Calculated properties

crystal  space group  case  method  V/N [Å³ per atom]  experiment
ordered InP₀.₃₇₅Sb₀.₆₂₅  Cm  Cm order with 46% unlike pairs  r²SCAN  31.5  -
YRuF₆  R3̄m  -  r²SCAN  11.6  -
CdCaSr₄  P4/mmm  -  PBEsol  43.1  -
C₂₈H₂₀F₄N₆  P2₁/m  -  LDA  9.4  volume = 10.27 Å³/atom (150 K, diffraction)